Computed values

We ran GGA-PBE on ordered MgS₀.₈₇₅Se₀.₁₂₅ in P3m1 (-0.5% strain applied along the [11̄00] axis) and found that its a-axis lattice constant is 4.044 angstrom, its c-axis lattice parameter is 26.43 angstrom, its calculated density is 2.201 g/cm3, its average nearest-neighbor distance is 2.470 angstrom, its shortest Mg nearest-neighbour distance is 2.460 angstrom and its largest Mg–ligand distance in the first coordination shell is 2.594 angstrom.
When matlockite-type BaFCl is calculated with GGA-PBEsol, the a-axis lattice constant is 4.358 angstrom, the c-axis lattice parameter is 7.188 angstrom, the calculated density is 4.664 g/cm3 and the average nearest-neighbor distance is 2.815 angstrom. In experiments on it, a = 4.394 Å (PbFCl type) and the density is 4.51 g/cm³ (tetragonal, 291 K).
We ran GGA-PBE on Hf₂S₃O in P2₁ (-0.8% biaxial strain parallel to (100)) and found that its a-axis lattice constant is 5.896 angstrom, its unit-cell parameter b is 5.935 angstrom, its c-axis lattice parameter is 6.548 angstrom, its calculated density is 6.832 g/cm3, its average nearest-neighbor distance is 2.296 angstrom and its shortest O nearest-neighbour distance is 2.102 angstrom.
When In₂AlPAs₂ in Cm (external pressure of 3 GPa) is calculated with LDA, the a-axis lattice constant is 13.46 angstrom, the unit-cell parameter b is 4.076 angstrom, the c-axis lattice parameter is 5.750 angstrom, the calculated density is 5.086 g/cm3, the average nearest-neighbor distance is 2.411 angstrom and the shortest In nearest-neighbour distance is 2.496 angstrom.
When Ge₂VBiS₅ in P3m1 (external pressure of 3 GPa) is calculated with rVV10, the a-axis lattice constant is 3.791 angstrom, the c-axis lattice parameter is 14.91 angstrom, the calculated density is 5.059 g/cm3, the average nearest-neighbor distance is 2.604 angstrom, the shortest Ge nearest-neighbour distance is 2.651 angstrom and the largest Ge–ligand distance in the first coordination shell is 2.746 angstrom.
We ran GGA-PBE on Au₄In₇Bi in Amm2 and found that its a-axis lattice constant is 4.746 angstrom, its unit-cell parameter b is 9.582 angstrom, its c-axis lattice parameter is 13.41 angstrom, its calculated density is 9.803 g/cm3, its average nearest-neighbor distance is 2.880 angstrom and its shortest In nearest-neighbour distance is 2.840 angstrom.
When orthorhombic CsPbBr₃ (+2% strain applied along the [100] axis) is calculated with r²SCAN, the a-axis lattice constant is 10.04 angstrom, the unit-cell parameter b is 4.579 angstrom, the c-axis lattice parameter is 16.85 angstrom, the calculated density is 4.970 g/cm3, the average nearest-neighbor distance is 3.119 angstrom and the shortest Pb nearest-neighbour distance is 2.868 angstrom. Experimentally, CsPbBr3 (perovskite, Pnma) has a = 5.874 Å (on the paper's own axes). Experimentally, unstrained CsPbBr3 (orthorhombic, Pnma) has a density of 4.86 g/cm³.
When YP₂ in P6/mmm is calculated with GGA-PBEsol, the a-axis lattice constant is 4.120 angstrom, the c-axis lattice parameter is 3.693 angstrom, the calculated density is 4.614 g/cm3 and the average nearest-neighbor distance is 2.590 angstrom.
We ran GGA-PBE on RuNbO₄ in Cmmm and found that its a-axis lattice constant is 6.696 angstrom, its unit-cell parameter b is 6.735 angstrom, its c-axis lattice parameter is 3.048 angstrom, its calculated density is 6.233 g/cm3, its average nearest-neighbor distance is 2.014 angstrom and its shortest Nb nearest-neighbour distance is 2.006 angstrom.
When Si₂CGe in P3m1 (-3% biaxial strain parallel to (0001)) is calculated with GGA-PBE, the a-axis lattice constant is 3.368 angstrom, the c-axis lattice parameter is 18.12 angstrom, the calculated density is 3.942 g/cm3, the average nearest-neighbor distance is 2.055 angstrom, the shortest Ge nearest-neighbour distance is 2.272 angstrom and the largest Ge–ligand distance in the first coordination shell is 2.405 angstrom.
We ran GGA-PBEsol on La₅YO₉ in Cm (-2.4% biaxial strain parallel to (010)) and found that its a-axis lattice constant is 19.58 angstrom, its unit-cell parameter b is 3.967 angstrom, its c-axis lattice parameter is 5.849 angstrom, its calculated density is 6.777 g/cm3, its average nearest-neighbor distance is 2.334 angstrom and its shortest O nearest-neighbour distance is 2.206 angstrom.
We ran r²SCAN on CsCl-type LaHg in Pm3̄m and found that its a-axis lattice constant is 3.901 angstrom, its calculated density is 9.494 g/cm3, its average nearest-neighbor distance is 3.379 angstrom, its shortest La nearest-neighbour distance is 3.379 angstrom and its largest La–ligand distance in the first coordination shell is 3.379 angstrom. When LaHg (Pm-3m) is measured, a = 3.845 Å (CsCl type, 298 K).
We ran rev-vdW-DF2 on AuBiH4 in Cmmm (at 3 GPa) and found that its a-axis lattice constant is 6.524 angstrom, its unit-cell parameter b is 7.199 angstrom, its c-axis lattice parameter is 3.149 angstrom, its calculated density is 9.207 g/cm3, its average nearest-neighbor distance is 1.861 angstrom and its shortest Au nearest-neighbour distance is 1.720 angstrom.
When CdZn₅S₆ in P3m1 (+2% biaxial strain parallel to (0001)) is calculated with GGA-PBE, the a-axis lattice constant is 3.975 angstrom, the c-axis lattice parameter is 19.02 angstrom, the calculated density is 4.030 g/cm3, the average nearest-neighbor distance is 2.376 angstrom, the shortest Cd nearest-neighbour distance is 2.514 angstrom and the largest Cd–ligand distance in the first coordination shell is 2.559 angstrom.
When In4GaAsSb4 in R-3m (at 0.5 GPa) is calculated with r²SCAN, the a-axis lattice constant is 4.159 angstrom, the c-axis lattice parameter is 52.14 angstrom, the calculated density is 6.959 g/cm3, the average nearest-neighbor distance is 2.913 angstrom, the shortest Ga nearest-neighbour distance is 2.871 angstrom and the largest Ga–ligand distance in the first coordination shell is 2.871 angstrom.
We ran PBE+U on EuPd₂Ga in Pnma and found that its a-axis lattice constant is 7.663 angstrom, its unit-cell parameter b is 7.138 angstrom and its c-axis lattice parameter is 5.922 angstrom.
When LaCu₂InO₄ in C2/m is calculated with GGA-PBE, the a-axis lattice constant is 11.69 angstrom, the unit-cell parameter b is 3.643 angstrom, the c-axis lattice parameter is 6.256 angstrom, the calculated density is 5.636 g/cm3, the average nearest-neighbor distance is 1.945 angstrom and the conventional unit-cell parameter β is 100.3 deg.
We ran GGA-PBEsol on Na₅LiS₆ in Amm2 (+1.6% biaxial strain parallel to (010)) and found that its a-axis lattice constant is 5.280 angstrom, its unit-cell parameter b is 12.82 angstrom, its c-axis lattice parameter is 7.624 angstrom, its calculated density is 2.023 g/cm3, its average nearest-neighbor distance is 2.492 angstrom and its shortest S nearest-neighbour distance is 2.127 angstrom.
When ZrMoS3Te in P3m1 is calculated with PBE+D3(BJ), the a-axis lattice constant is 3.319 angstrom, the c-axis lattice parameter is 12.79 angstrom, the calculated density is 5.592 g/cm3 and the average nearest-neighbor distance is 2.541 angstrom.
We ran GGA-PBE on ordered Zr₀.₇₅Ti₀.₂₅N in Pmmm (+0.8% biaxial strain parallel to (010)) and found that its a-axis lattice constant is 3.223 angstrom, its unit-cell parameter b is 4.512 angstrom, its c-axis lattice parameter is 6.445 angstrom, its calculated density is 6.689 g/cm3, its average nearest-neighbor distance is 2.248 angstrom and its shortest Zr nearest-neighbour distance is 2.253 angstrom.
We ran GGA-PBEsol on MgHf₂O₅ in Cmcm (external pressure of 5 GPa) and found that its a-axis lattice constant is 3.903 angstrom, its unit-cell parameter b is 10.17 angstrom, its c-axis lattice parameter is 10.23 angstrom, its calculated density is 7.549 g/cm3, its average nearest-neighbor distance is 1.993 angstrom and its shortest O nearest-neighbour distance is 1.954 angstrom.
We ran GGA-PBEsol on a sheet of ZrS2 and found that its a-axis lattice constant is 3.633 angstrom, its average nearest-neighbor distance is 2.550 angstrom, its vertical distance between the top and bottom atoms is 2.899 angstrom, its shortest S nearest-neighbour distance is 2.550 angstrom and its largest S–ligand distance in the first coordination shell is 2.550 angstrom.
When Ag (external pressure of 1.5 GPa) is calculated with GGA-PBEsol, the a-axis lattice constant is 4.035 angstrom, the calculated density is 10.91 g/cm3, the average nearest-neighbor distance is 2.853 angstrom, the shortest Ag nearest-neighbour distance is 2.853 angstrom, the largest Ag–ligand distance in the first coordination shell is 2.853 angstrom and the dilatation ΔV/V is -1.210 %. As measured, Ag (Fm-3m) at ambient pressure has a = 4.08 Å (photographic X-ray diffraction). As measured, Ag (cubic close-packed, Fm-3m) at ambient pressure has a density of 10.5 g/cm³.
We ran GGA-PBE on MnFePt in Fmm2 (-4.5% uniaxial strain along [001]) and found that its a-axis lattice constant is 3.882 angstrom, its unit-cell parameter b is 3.888 angstrom, its c-axis lattice parameter is 10.29 angstrom, its calculated density is 13.08 g/cm3, its average nearest-neighbor distance is 2.537 angstrom and its shortest Fe nearest-neighbour distance is 2.484 angstrom.
We ran GGA-PBE on SmNdMn₄Ge₄ in P4/mmm and found that its a-axis lattice constant is 3.995 angstrom and its c-axis lattice parameter is 10.96 angstrom.
When ordered Sn₂.₅Ge₀.₅C₂ in R3m (external pressure of 5 GPa) is calculated with GGA-PBEsol, the a-axis lattice constant is 3.571 angstrom, the c-axis lattice parameter is 46.55 angstrom, the calculated density is 6.923 g/cm3, the average nearest-neighbor distance is 2.202 angstrom, the shortest Ge nearest-neighbour distance is 2.542 angstrom and the largest Ge–ligand distance in the first coordination shell is 2.601 angstrom.
When Ca2V2Ta2O9 in P-3c1 is calculated with PBE+U, the a-axis lattice constant is 5.533 angstrom and the c-axis lattice parameter is 14.32 angstrom.
When LaYCu₂Sb₄ in P4mm (+1.2% biaxial strain parallel to (110)) is calculated with GGA-PBEsol, the a-axis lattice constant is 4.304 angstrom, the c-axis lattice parameter is 10.09 angstrom, the calculated density is 7.479 g/cm3, the average nearest-neighbor distance is 2.869 angstrom, the shortest Cu nearest-neighbour distance is 2.644 angstrom and the largest Cu–ligand distance in the first coordination shell is 2.645 angstrom.
When AlSb in F-43m is calculated with GGA-PBEsol, the a-axis lattice constant is 6.168 angstrom, the calculated density is 4.210 g/cm3, the average nearest-neighbor distance is 2.671 angstrom, the shortest Al nearest-neighbour distance is 2.671 angstrom and the largest Al–ligand distance in the first coordination shell is 2.671 angstrom. Measurements on it find a = 6.13 Å (single crystal, 300 K) and a density of 4.3 g/cm³ (zincblende, 300 K).
We ran r²SCAN on GeSb₂S₂Te₂ in I4̄m2 and found that its a-axis lattice constant is 5.766 angstrom, its c-axis lattice parameter is 11.86 angstrom, its calculated density is 5.352 g/cm3 and its average nearest-neighbor distance is 2.831 angstrom.
We ran GGA-PBEsol on FePt2Ni in Cmmm and found that its a-axis lattice constant is 5.403 angstrom, its unit-cell parameter b is 7.177 angstrom, its c-axis lattice parameter is 2.696 angstrom, its calculated density is 16.03 g/cm3 and its average nearest-neighbor distance is 2.619 angstrom. In experiments on FePt2Ni (ferronickelplatinum, P4/mmm), the density is 15.39 g/cm³.
When BaCaTi₂O₆ in P4/mmm (+3% biaxial strain parallel to (110)) is calculated with r²SCAN, the a-axis lattice constant is 3.957 angstrom, the c-axis lattice parameter is 8.083 angstrom, the calculated density is 4.849 g/cm3, the average nearest-neighbor distance is 2.130 angstrom, the shortest O nearest-neighbour distance is 1.943 angstrom and the largest O–ligand distance in the first coordination shell is 2.099 angstrom.